formula & symmetry & system & measured & functional & remark & result \\
\hline
tetragonal Hf-Au-Zn compound HfAu$_{5}$Zn$_{4}$ & P4/mmm & - & - & SevenNet-l3i5 (machine-learned potential) & without LO-TO splitting & top zone-centre optical mode 143 cm-1 \\
Ti4MoC4N & R-3m & S substituting for N, 1 in 4 & - & DFT (r2SCAN) & - & a 3.073 Å; c-axis lattice parameter 37.73 Å; avg. dopant–NN distance (6 neighbors) 2.321 Å; atomic volume change ΔΩ/Ω$_{0}$ 2.670 % \\
trigonal In$_{3}$Ga$_{5}$N$_{4}$As$_{4}$ & P3m1 & - & - & SevenNet-0 (machine-learned potential) & - & G$_{Hill}$ 9.43 GPa; isotropic Young's modulus in the Voigt–Reuss–Hill (VRH) scheme 26.78 GPa; elastic stiffness constant C$_{11}$ 64.03 GPa; elastic stiffness constant C$_{12}$ 51.26 GPa; elastic stiffness constant C$_{13}$ 47.92 GPa; elastic stiffness constant C$_{33}$ 80.39 GPa \\
LuCuO2 & R-3m & (11-20) surface, 6.8 Å film & - & hybrid DFT (HSE06) & - & theoretical energy band gap 3.3 eV \\
LiInF$_{3}$ (lithium indium fluoride) & - & film, in (001) orientation,, ca. 13 Å thick, in the ordered crystal's own setting & - & DFT (r2SCAN) & - & theoretical energy band gap 0.0 eV \\
hexagonal Hf$_{6}$Sn$_{2}$Ge (hafnium tin germanide) & P$\bar{6}$2m & (10$\bar{1}$0) surface, 6.5 Å slab & - & DFT (r2SCAN) & - & work function 4.1 eV \\
orthorhombic SrCaPt$_{2}$SiGe$_{5}$ & Amm2 & - & - & vdW-DF-C09 & doubtful: it includes the strain energy of another functional's geometry & formation enthalpy -0.6 eV/atom \\
tetragonal H$_{6}$PNO$_{4}$ & I$\bar{4}$2d & Si$_{P}$, 1 out of 4 & - & rSCAN & doubtful: the cell's symmetry or starting geometry may have kept it from a lower structure & largest on-site spin moment 0.208 μ_B \\
orthorhombic Sc-Zn-Sn compound ScZnSn & Pnma & neutral V$_{Zn}$, 24-atom cell, chemical potentials of the pure elements & - & hybrid DFT (HSE06) & doubtful: it includes the strain energy of another functional's geometry & formation energy 0.1 eV \\
monoclinic Sc$_{4}$FeCoSi$_{2}$Ge$_{2}$ & Cm & - & - & DFT (LDA) & - & density of states N(E) averaged over approximately E$_{F}$ ± 0.4 eV 0.674 states/eV per atom \\
orthorhombic Bi$_{3}$InTe$_{6}$ (bismuth indium telluride) & Cmc2$_{1}$ & (010) surface, 7.6 Å slab & - & DFT (r2SCAN) & - & ionization potential (IP) 5.3 eV \\
rhombohedral InAl$_{2}$N$_{3}$ (indium aluminum nitride) & R3 & neutral V$_{Al}$ (site 2 of 2), simulation box of 24 atoms & - & DFT (PBEsol) & - & net spin magnetisation per cell 3 μ_B; largest on-site spin moment 0.572 μ_B \\
orthorhombic CsUAuTe$_{3}$ (cesium uranium gold telluride) & Cmcm & - & - & DFT (r2SCAN) & - & magnetic moment 0.3 Bohr magnetons per atom \\
ZnAlSbTe & R3m & (11-20) surface, 6.5 Å film & - & DFT (r2SCAN) & - & conduction band minimum below the vacuum level 4.5 eV \\
tetragonal InBN$_{2}$ & I$\bar{4}$2d & (110) surface, 9.5 Å slab & - & LAK & - & conduction band minimum below the vacuum level 3.9 eV \\
CsIO3 & Pmn21 & N substituting for O (5-fold site), 1 in 18 & undoped CsIO3 (R3m): band gap = 4.2 eV (powder) & hybrid DFT (HSE06) & - & theoretical largest E$_{g}$ near the Fermi energy 2.439 eV; theoretical occupied-unoccupied gap 2.439 eV; net spin magnetisation per cell 1 μ_B; largest on-site spin moment 0.690 μ_B \\